Simulation summary

According to GFN1-xTB (tight binding), tetragonal C1 Ge1 Si2 (P4̄m2, no. 115) (+1% biaxial strain in the (001) plane) has a volume per atom of 16 Å3/atom.
According to r2SCAN0, rhombohedral perovskite LaAlO₃ (+1% biaxial strain in the (0001) plane) has a theoretical electronic band gap of 6.7 eV. Measurements on unstrained LaAlO3 (R-3c) find a band gap of 5.6 eV (single crystal, optical measurement).
At the GGA-PBE level, hexagonal C1 In1 V2 (P6₃/mmc, no. 194) shows a volume per atom of 13 Å3/atom.
At the GGA-PBE level, tetragonal Al2 Se4 Zn1 (I4̄, no. 82) (-1% uniaxial strain along [001]) shows a harmonic average of the effective mass of holes over crystal directions of 0.430 m₀, a strain energy of 0.303 meV/atom and an axial stress under uniaxial loading (tensile positive) of -0.390 GPa.
According to r²SCAN, Mg2CdCaS4 (Cm) has a harmonic average of the effective mass of holes over crystal directions of 1.629 m₀.
At the PET-MAD-S 1.6 (machine-learned potential) level, monoclinic Ge2 N4 Si1 (P2₁/m, no. 11) (+3% uniaxial strain along [001]) shows a strain energy of 8.266 meV/atom and an axial stress under uniaxial loading (tensile positive) of 7.707 GPa.
According to r²SCAN, cubic Cl3 Cs1 Tl1 (Fm3̄m, no. 225) (-1% biaxial strain in the (001) plane) has a harmonic average of the effective mass of holes over crystal directions of 0.584 m₀, a strain energy of 1.347 meV/atom and a direction-averaged in-plane stress σ_ip (positive for tension) of -0.504 GPa.
According to PET-MAD-S 1.6+D3(BJ) (machine-learned potential), WMoO4 (P-6m2) (-1% uniaxial strain along [1-100]) has a volume per atom of 12 Å3/atom.
At the SCAN level, a sheet of Bi2Te3 shows an E_vac − E_VBM of 5.5 eV.
According to GGA-PBE, tetragonal Co1 Ga8 Y2 (P4/mmm, no. 123) has a volume per atom of 18 Å3/atom.
According to PET-MAD-S 1.6 (machine-learned potential), hexagonal Mo1 N3 W2 (P6̄2c, no. 190) (+2% biaxial strain in the (11-20) plane, other dimensions held) (remark: doubtful) has a strain energy of 18.68 meV/atom and a direction-averaged in-plane stress σ_ip (positive for tension) of 14.22 GPa.
At the PBE+D3(BJ) level, tetragonal Be1 O4 S1 (I4̄, no. 82) shows a volume per atom of 12 Å3/atom. In experiments on it, the volume is 11.59 Å³/atom (diffraction).
According to GGA-PBE, orthorhombic ordered Ti₀.₅Hf₀.₅O₂ (Cmmm, no. 65) has a ρ of 6.881 g/cm^3, a mean NN distance of 2.002 angstrom, a unit-cell edge length a of 6.682 angstrom, a lattice constant b of 6.737 angstrom, a c lattice constant of 3.113 angstrom and a ⟨d⟩ from the Ti site to its 6 NNs of 1.996 angstrom. In the lab, Ti0.5Hf0.5O2 (Pbcn) shows a density of 7.21 g/cm³.
According to optB88-vdW, Hf3TiN4 (Pm-3m) (+2% biaxial strain in the (111) plane) has a density of electronic states g(E) within roughly 0.2 eV on either side of the Fermi level of 0.385 states/eV per atom.
At the GGA-PBEsol level, cubic Ba2 Hf1 O6 Zr1 (Fm3̄m, no. 225) (-3% biaxial strain in the (001) plane, other dimensions held) shows a mean NN distance of 2.198 angstrom, a shortest Ba nearest-neighbour distance of 2.862 angstrom and a distance from barium to the furthest atom in its first coordination sphere of 2.907 angstrom.
According to RPBE, FeIr2Ni (P4/mmm) (remark: not the ground state) has a density of electronic states g(E) within roughly 0.2 eV on either side of the Fermi level of 1.358 states/eV per atom, an average v_F of 3.118 10⁵ m/s, a spin polarisation near the Fermi level of -9.64 % and a maximum local spin moment of 2.453 μ_B.
At the GGA-PBEsol level, cubic B1 N1 (F4̄3m, no. 216) (-1.5% uniaxial strain along [111]) shows a strain energy of 4.564 meV/atom and an axial stress under uniaxial loading (tensile positive) of -15.43 GPa.
According to GGA-PBE, K2BaSi4 (Ima2) (+1.6% uniaxial strain along [010]) has a volume per atom of 31 Å3/atom.
At the PET-MAD-S 1.6 (machine-learned potential) level, Sr2Y2CP2 (P-6m2) (+1.5% uniaxial strain along [1-100]) shows a volume per atom of 27 Å3/atom.
At the PET-MAD-S 1.6+D3(BJ) (machine-learned potential) level, trigonal Ga2 In2 S2 Se1 Te1 (P3m1, no. 156) shows an E − E(P31m ordering) of 5.449 meV/atom.
At the HSE06@PBE level, monoclinic S1 Se2 Te1 W2 (Cm, no. 8) shows a theoretical electronic band gap of 1.2 eV.
According to SevenNet-l3i5 (machine-learned potential), monoclinic Si4 Ta1 Ti1 (P2₁/m, no. 11) has a volume per atom of 15 Å3/atom.
At the PET-OMat-S (machine-learned potential) level, tetragonal Ag4 Cu1 Ni1 Sn2 (P4̄m2, no. 115) shows a modulus of rigidity (Hill average) of 17.49 GPa, an isotropic Young's modulus in the Voigt–Reuss–Hill (VRH) scheme of 49.13 GPa, a stiffness matrix element C11 of 119.9 GPa, a stiffness matrix element C12 of 57.68 GPa, a stiffness matrix element C13 of 82.84 GPa and a stiffness matrix element C33 of 88.00 GPa.
At the HSE06@PBE level, Ta3NbN4O4 (Cm) (+3% biaxial strain in the (001) plane, other dimensions held) shows a theoretical minimum direct energy gap of 3.402 eV.
At the GGA-PBE level, 3C-SiC (F-43m) (+2.25% biaxial strain in the (110) plane) shows a strain energy of 17.11 meV/atom and a direction-averaged in-plane stress σ_ip (positive for tension) of 11.37 GPa.
At the HSE06@PBE level, orthorhombic Ge1 O6 Si2 (C222, no. 21) shows a theoretical electronic band gap of 6.7 eV.
According to vdW-DF2, Zr2Mo5CrN8 (P2/m) (at 9 GPa) has a density of electronic states g(E) within roughly 0.4 eV on either side of the Fermi level of 0.516 states/eV per atom.
According to HSE06@PBE, Al3SbAs2 (P3m1) has a theoretical minimum direct energy gap of 1.161 eV.
At the GGA-PBEsol level, tetragonal ordered Mg₀.₅Hg₀.₅S (P4/mmm, no. 123) shows a K_0 of 81 GPa.
According to GGA-PBEsol, monoclinic Hf1 O8 Sn3 (C2/m, no. 12) (+0.8% biaxial strain in the (001) plane) has a m_e* of 0.27 m₀.
At the GGA-PBE level, orthorhombic O6 Pb2 Ti1 Zr1 (Pmm2, no. 25) shows a volume per atom of 14 Å3/atom.
At the GGA-PBEsol level, TaSbSe5 (I4mm) (at 20 GPa) shows a volume per atom of 23 Å3/atom.